Simulation summary

formula & symmetry & system & method & remark & result & experiment \\
\hline
trigonal Pb$_{3}$Bi$_{2}$ & P$\bar{3}$m1 & - & PBE & without LO-TO splitting & top zone-centre optical mode 82 cm⁻¹ & - \\
orthorhombic YReOs$_{2}$Si$_{2}$ & Cmmm & pressurized to 6 GPa & r²SCAN+rVV10 & - & density of states within about 0.2 eV of the Fermi energy 0.634 states/eV per atom & - \\
alpha-GeTe & R3m & -2.4% biaxial strain in the (0001) plane & PBEsol & - & cell volume per atom 26 Å^3/atom & unstrained GeTe (Fm-3m): volume = 27.27 Å³/atom (diffraction) \\
SrPbNb2O6 & P4/mmm & +2% biaxial strain in the (001) plane & PBE & - & perpendicular strain ε$_{⊥}$ along the (001) normal -1.274 % & - \\
orthorhombic ordered Si$_{0.5}$Sn$_{0.5}$ & Imm2 & -1% axial strain in the [100] direction & PET-OMat-S (machine-learned potential) & - & cell volume per atom 28 Å^3/atom & - \\
tetragonal Sr$_{2}$CoMnO$_{5}$ & P4/mmm & +2.4% axial strain in the [001] direction & PBE & - & average Poisson strain -0.501 % & - \\
cubic Mn$_{3}$Ni$_{4}$ZnO$_{12}$ & Im$\bar{3}$ & - & PBE+U & - & lattice parameter a 7.326 Å & - \\
orthorhombic TlPbI$_{3}$ & Cmcm & - & r2SCAN & without LO-TO splitting & top zone-centre optical mode 104 cm⁻¹ & - \\
cubic BaTiO$_{3}$ & - & - & PBE & - & mass per unit volume 5.902 g/cc; mean nearest-neighbour distance 2.184 Å; lattice parameter a 4.033 Å; mean Ti-site bond distance (CN = 6) 2.017 Å & density = 6.02 g/cm³ (cubic), a = 4.01 Å (cubic, above 120 C) \\
rhombohedral Pt$_{3}$Se$_{4}$S$_{2}$ & R3 & (0001) in-plane biaxial strain of +1% & rev-vdW-DF2 & - & calculated band gap E$_{g}$ 0.0 eV & - \\
hexagonal close-packed Pd & - & (10$\bar{1}$0) in-plane biaxial strain of +1% & EAM (force field) & - & E$_{strained}$ − E$_{unstrained}$ 2.313 meV per atom; mean in-plane stress σ$_{∥}$ (positive = tensile) 2.466 GPa & - \\
orthorhombic MgCO$_{3}$ & Pnma & - & PBE & doubtful & orientationally averaged effective hole mass (harmonic average) 4.737 m_0 & - \\
orthorhombic Ga$_{2}$In$_{3}$BN$_{6}$ & Amm2 & - & PET-OMAD-S (machine-learned potential) & without LO-TO splitting & top zone-centre optical mode 779 cm⁻¹ & - \\
hexagonal ordered Si$_{0.5}$Ge$_{0.5}$ & P6$_{3}$/mmc & - & r2SCAN & - & average band velocity magnitude at E$_{F}$ 12.19 10⁵ m/s; energy difference ΔE with respect to the Imm2 phase 451.8 meV per atom & - \\
rhombohedral Pb$_{4}$SnS$_{4}$Se & R3m & (11$\bar{2}$0) in-plane biaxial strain of -0.8% & SevenNet-l3i5 (machine-learned potential) & - & cell volume per atom 27 Å^3/atom & - \\
In3AlN4 & P3m1 & on the lattice of Ga3AlN4 & PBEsol & without LO-TO splitting & top zone-centre optical mode 981 cm⁻¹ & - \\
monoclinic ordered Sb$_{2}$S$_{1.5}$Se$_{1.5}$ & Pm & (001) in-plane biaxial strain of +1.2% & PBE+D3(BJ) & - & average electron effective mass 0.41 m_0 & - \\
Pt2SSe3 & P-3m1 & P-3m1 order with 25% unlike pairs & PBE+D3(BJ) & - & cell volume per atom 19 Å^3/atom & - \\
In6Sn & C2/m & +1.5% biaxial strain in the (001) plane, other dimensions held & MACE-MPA-0 (machine-learned potential) & doubtful: it relaxed to a cell whose proportions differ from the given one's by over 8% & E$_{strained}$ − E$_{unstrained}$ 2.382 meV per atom; mean in-plane stress σ$_{∥}$ (positive = tensile) 0.906 GPa & - \\
orthorhombic Ge$_{2}$N$_{2}$O & Imm2 & - & PBE & - & largest Ge–ligand distance in the first coordination shell 1.866 Å & - \\
InAlPSb & R3m & -1% biaxial strain in the (0001) plane & r²SCAN+D3(BJ) & - & cell volume per atom 27 Å^3/atom & - \\
fluorite-type LuH$_{2}$ & Fm$\bar{3}$m & (110) in-plane biaxial strain of +0.75% & PBEsol & - & cell volume per atom 10 Å^3/atom & unstrained LuH2 (Fm-3m): volume = 10.62 Å³/atom (diffraction) \\
PtNi3Ge4 & Pm & - & AM05 & - & ΔH$_{f}$ -0.4 eV/atom & - \\
monoclinic ordered Sn$_{0.4}$Si$_{0.6}$ & Cm & (001) in-plane biaxial strain of +1% & PBEsol & - & cell volume per atom 25 Å^3/atom & - \\